First-principles data

ZrSSe (space group P3m1) by optB88-vdW → single-crystal elastic constant C33 40.11 GPa, single-crystal elastic constant C44 10.42 GPa
Si3C (space group P-4m2) by PBE → single-crystal elastic constant C33 237.2 GPa, single-crystal elastic constant C44 112.6 GPa, νH 0.233, estimated Vickers hardness (empirical correlation) 12.04 GPa, longitudinal sound velocity vl (polycrystalline) 9.228 km/s, aggregate shear-wave velocity VS 5.448 km/s
ordered Si₀.₅Sn₀.₅ (space group P3m1) by r2SCAN → single-crystal elastic constant C33 133.5 GPa, single-crystal elastic constant C44 36.93 GPa, νH 0.228, estimated Vickers hardness (empirical correlation) 6.344 GPa, longitudinal sound velocity vl (polycrystalline) 5.152 km/s, aggregate shear-wave velocity VS 3.059 km/s
WZ indium phosphide by PBEsol → single-crystal elastic constant C33 132.3 GPa, single-crystal elastic constant C44 26.67 GPa, νH 0.295, estimated Vickers hardness (empirical correlation) 4.862 GPa, longitudinal sound velocity vl (polycrystalline) 4.808 km/s, aggregate shear-wave velocity VS 2.592 km/s [observed: InP (F-43m): Poisson's ratio 0.292 (isotropic average of measured elastic constants), Knoop hardness 5.4 GPa; InP (zincblende, F-43m): longitudinal speed of sound 5.13 km/s (300 K), transverse speed of sound 3.103 km/s (300 K, one of two shear modes)]
ilmenite-type magnesium metagermanate (space group R3̄) by PBE+D3(BJ) → single-crystal elastic constant C33 271.7 GPa, single-crystal elastic constant C44 80.66 GPa, νH 0.256, longitudinal sound velocity vl (polycrystalline) 7.782 km/s, aggregate shear-wave velocity VS 4.455 km/s, ΘD (elastic) 681.9 K [observed: longitudinal speed of sound 7.97 km/s (ilmenite structure, polycrystal), transverse speed of sound 4.21 km/s (ilmenite structure, polycrystal)]
wurtzite GaP (space group P63mc) by PBE → single-crystal elastic constant C33 173.9 GPa, single-crystal elastic constant C44 41.14 GPa, νH 0.231, estimated Vickers hardness (empirical correlation) 7.567 GPa, longitudinal sound velocity vl (polycrystalline) 5.983 km/s, aggregate shear-wave velocity VS 3.538 km/s [observed: GaP (F-43m): Poisson's ratio 0.31 (single crystal), Knoop hardness 9.45 GPa (25 g load, varies by ±1550 MPa with indenter orientation), longitudinal speed of sound 6.32 km/s (298 K), transverse speed of sound 3.75 km/s]
ZnSnAs2 (space group I-42d), on the lattice of ZnGeAs2 by WC → single-crystal elastic constant C33 124.1 GPa, single-crystal elastic constant C44 38.16 GPa, νH 0.368, longitudinal sound velocity vl (polycrystalline) 4.786 km/s, aggregate shear-wave velocity VS 2.189 km/s, ΘD (elastic) 259.1 K [observed: unstrained ZnSnAs2 (I-42d): transverse speed of sound 2.49 km/s, Debye temperature 271 K (from data near 4 K, thermal conductivity)]
ordered Cs₀.₅Rb₀.₅Cl (space group P3̄m1) by PBEsol → single-crystal elastic constant C33 30.25 GPa, single-crystal elastic constant C44 9.96 GPa
ilmenite-type zinc metasilicate (space group R3̄) by PBE → single-crystal elastic constant C33 274.7 GPa, single-crystal elastic constant C44 20.16 GPa
Al₂InAs₃ (space group P3m1) by PBEsol → single-crystal elastic constant C33 128.1 GPa, single-crystal elastic constant C44 29.99 GPa, νH 0.278, estimated Vickers hardness (empirical correlation) 5.185 GPa, longitudinal sound velocity vl (polycrystalline) 5.024 km/s, aggregate shear-wave velocity VS 2.784 km/s
6H-silicon carbide (space group P6₃mc) by PBE → single-crystal elastic constant C33 532.0 GPa, single-crystal elastic constant C44 159.8 GPa [observed: C33 564 GPa (6H, 300 K, ultrasonic resonance), C44 168 GPa (6H, 300 K, ultrasonic resonance)]
Ti₂BiLiO₆ (space group P4/mmm) by PBE → single-crystal elastic constant C33 288.9 GPa, single-crystal elastic constant C44 61.30 GPa, νH 0.317, longitudinal sound velocity vl (polycrystalline) 6.930 km/s, aggregate shear-wave velocity VS 3.591 km/s, ΘD (elastic) 526.5 K
Cu2InAlO4 (space group P-3m1) by PBEsol → single-crystal elastic constant C33 441.8 GPa, single-crystal elastic constant C44 25.51 GPa, νH 0.354, longitudinal sound velocity vl (polycrystalline) 6.095 km/s, aggregate shear-wave velocity VS 2.900 km/s, ΘD (elastic) 428.1 K
RbI (rubidium iodide) (space group P6₃/mmc), at 1 GPa, started as P63/mmc by PBEsol → single-crystal elastic constant C33 26.47 GPa, single-crystal elastic constant C44 11.89 GPa
hexagonal diamond tin (space group P6₃/mmc) by LDA → single-crystal elastic constant C33 101.6 GPa, single-crystal elastic constant C44 22.61 GPa
ordered Ge₀.₅Si₀.₅S₂ (space group P4̄m2) by LDA → single-crystal elastic constant C33 33.39 GPa, single-crystal elastic constant C44 11.43 GPa, νH 0.281